| compound | symmetry | system | theory | average volume per atom [Å^3/atom] | expt. |
|---|---|---|---|---|---|
| Bi2AuO4Br | I4/mcm | - | r²SCAN+rVV10 | 17.2 | - |
| AgCr3O8 | C2/m | - | r²SCAN+U | 13.3 | - |
| Na3VS4 | P-421c | - | r²SCAN+rVV10 | 21.4 | - |
| Ca5Pb2S2I10 | P3m1 | - | r²SCAN+rVV10 | 36.6 | - |
| Ho2Au5 | P2_1/m | - | DFT-PBE | 20.4 | - |
| PH5Cl4 | Cm | - | r²SCAN+rVV10 | 17.3 | - |
| TlBiSeI2 | P2_1/m | - | rev-vdW-DF2 | 37.5 | - |
| Ac2CuO4 | I4/mmm | - | DFT (r2SCAN) | 14.6 | - |
| Rb2PbO3 | Cmc2_1 | - | hybrid DFT (HSE06) | 20.5 | volume 20.34 Å³/atom (diffraction) |
| Li3B2 | P-6m2 | - | DFT (r2SCAN) | 13.4 | - |
| VCrH2 | R-3m | without spin polarization | DFT (r2SCAN) | 7.1 | - |
| CaC3 | R-3m | - | r²SCAN+rVV10 | 15.2 | - |